Computed values

We ran AM05 on AlAuB$_{2}$V$_{4}$ in P$\bar{6}$m2 (remark: doubtful: it includes the strain energy of another functional's geometry) and found that its E$_{form}$ is -0.30 eV per atom.
We ran HSE12s on La$_{3}$MgN in Pmmm and found that its DOS within ~0.2 eV of E$_{F}$ is 0.851 states/eV per atom.
We ran HSE06+D3 on CO$_{2}$-III in Cmce (remark: doubtful: two programs disagree under rVV10) and found that its average volume per atom is 15.2 Å^3/atom. In experiments on CO2 (Pa-3), the volume is 14.82 Å³/atom (150 K, diffraction).
We ran r2SCAN meta-GGA on AsCuZn in P6$_{3}$mc and found that its average volume per atom is 17.8 Å^3/atom.
When CHf$_{2}$N$_{4}$ in P$\bar{3}$m1 ((0001) biaxial strain, ε = +1%) is calculated with DFT-LDA, the average volume per atom is 12.0 Å^3/atom.
We ran PET-OMat-S (machine-learned potential) on PbSiGe2 in Amm2 (+0.8% uniaxial strain along [100]) and found that its average volume per atom is 27.3 Å^3/atom.
When Au$_{3}$Cu$_{2}$Sn in Cmmm is calculated with PET-MAD-S 1.6 (machine-learned potential), the average volume per atom is 16.5 Å^3/atom.
We ran HSE06 hybrid DFT on Cr$_{2}$MnSe$_{6}$Sn in R3 and found that its net magnetization is 1.10 μ_B/atom.
We ran PET-OMat-S (machine-learned potential) on CsKCu2C4 in P4/mmm (+1.5% biaxial strain in the (001) plane, other dimensions held) and found that its strain-induced change in total energy is 1.532 meV atom⁻¹ and its average in-plane stress (tensile positive) is 0.620 GPa.
We ran optPBE-vdW on Ge3Bi2Te6 in R3m (at 4 GPa) and found that its average volume per atom is 29.1 Å^3/atom. Experimentally, Ge3Bi2Te6 (R3m) at ambient pressure has a volume of 28.37 Å³/atom (diffraction).
When Ba2BiSbO6 in R-3 is calculated with MACE-MPA-0 (machine-learned potential) (remark: doubtful: the cell is unstable against strain in DFT), the K$_{0}$ is 121 GPa.
When Fe$_{2}$MgO$_{3}$ in C2/m is calculated with PET-OMat-S (machine-learned potential), the average volume per atom is 10.3 Å^3/atom.
We ran r2SCAN meta-GGA on Ge$_{4}$Lu$_{3}$Sc in Cm ((010) biaxial strain, ε = -1%) (remark: doubtful: the average over energy may be far from the value at the Fermi level itself, and can even change the other way) and found that its DOS within ~0.2 eV of E$_{F}$ is 0.419 states/eV per atom.
We ran DFT (PBEsol) on LaBi2O4I in P4/mmm and found that its E$_{form}$ is -2.02 eV per atom.
When A15 GeV$_{3}$ in Pm$\bar{3}$n is calculated with rMS-RPBEl, the calculated electronic band gap is 0.00 eV. When GeV3 (Pm-3n) is measured, the band gap is 0 eV (a metal, no gap).
When BeCd3S4 in I-42m is calculated with r2SCAN meta-GGA, the K$_{0}$ is 69 GPa.